Simulation summary

1. Ru2 Si3 in Pbcn: r²SCAN0 calculated minimum direct band gap 1.81 eV [experimental value: band gap 0.7 eV (orthorhombic, resistivity vs temperature)]
2. Li1 O8 W2 Yb1 in P2/c: HSE06+D3 calculated minimum direct band gap 4.72 eV
3. Ruddlesden–Popper Sr₃Ti₂O₇: vdW-DF3-opt2 calculated minimum direct band gap 2.19 eV
4. sanbornite (BaSi₂O₅): r²SCAN+D3 V/N 14.9 Å³ per atom [experimental value: volume 15.05 Å³/atom (diffraction)]
5. cubic Sc2O3 in Ia-3, on the r2SCAN structure: G0W0@HSE06 calculated minimum direct band gap 7.01 eV [experimental value: band gap 6.0 eV (cubic)]
6. Au3 Hf1 in Pmmn: PBE+D3 cell parameter a 4.803 Å, unit-cell parameter b 6.015 Å, length of lattice vector c 4.914 Å
7. Eu3In2P4 in Pnnm: vdW-DF3-opt2 net spin moment 2.32 μ_B/atom
8. monoclinic La₂Ti₂O₇: vdW-DF-cx V/N 12.5 Å³ per atom [experimental value: volume 12.65 Å³/atom (diffraction)]
9. beta-FeSO₄: revPBE V/N 12.9 Å³ per atom [experimental value: volume 11.81 Å³/atom (293 K, diffraction)]
10. Fe2B2O5 in P-1: revTPSS calculated band gap Eg 0.42 eV [experimental value: band gap 3.6 eV (absorption edge from diffuse reflectance)]
11. hexagonal ReB₂: HSE06 hybrid DFT c33 1118 GPa, c44 292 GPa, c66 263 GPa [experimental value: C33 1023 GPa (hexagonal ReB2 type, 295 K, resonant ultrasound spectroscopy), C44 269 GPa (hexagonal ReB2 type, 295 K, resonant ultrasound spectroscopy), C66 241 GPa (hexagonal ReB2 type, 295 K, resonant ultrasound spectroscopy)]
12. diamond-cubic Ge in Fd3̄m: r²SCAN+D4 frequency of the highest optical mode at Γ with LO–TO splitting 300 1/cm [experimental value: zone-centre LO phonon 301 cm⁻¹ (300 K)]
13. melilite-type Ca₂MgSi₂O₇: r²SCAN+D4 calculated band gap Eg 5.26 eV [experimental value: optical gap 7.0 eV (roughly, between 10 K and room temperature, from the excitation spectra of Eu²⁺)]
14. Ga1 Gd4 S9 Sb1 in Aea2: HSEsol cell parameter a 13.452 Å, unit-cell parameter b 13.794 Å, length of lattice vector c 14.077 Å [experimental value: a = 13.573, b = 13.896, c = 14.098 Å (293 K, diffraction, on the paper's own axes)]
15. N1 Na1 O2 in Imm2: PBE0 V/N 13.5 Å³ per atom [experimental value: volume 13.92 Å³/atom (diffraction)]
16. filled skutterudite LaFe₄Sb₁₂: r²SCAN0 (remark: in its own antiferromagnetic order) net spin moment 0.00 μ_B/atom
17. cubic Laves phase SmRh₂: r²SCAN-L (remark: 4f moments left out) net spin moment 0.00 μ_B/atom [experimental value: saturation moment per atom 0.177 μB (cubic Laves)]
18. hexagonal YAlO₃ in P6₃/mmc, single point on the r2SCAN geometry: r²SCANh calculated band gap Eg 5.21 eV
19. Mg1 Se4 Sn1 Sr1 in Fdd2, lattice parameters and atomic positions from r2SCAN+rVV10: HSE06 with spin-orbit coupling calculated minimum direct band gap 2.75 eV
20. cotunnite-type CaH₂: HSEsol formation energy from the elements -0.67 eV/atom [experimental value: formation enthalpy -186.2 kJ/mol (298 K)]
21. Na1 Sb1 in P2₁/c: r²SCAN-L calculated band gap Eg 0.64 eV [experimental value: band gap 0.82 eV]
22. B1 LiF: vdW-DF2 V/N 8.4 Å³ per atom [experimental value: volume 8.17 Å³/atom (diffraction)]
23. ilmenite NaBiO₃: PBE0 formation energy from the elements -1.11 eV/atom
24. chalcopyrite-type ZnSiP₂: HSEsol calculated minimum direct band gap 1.87 eV [experimental value: smallest direct gap 2.96 eV (298 K)]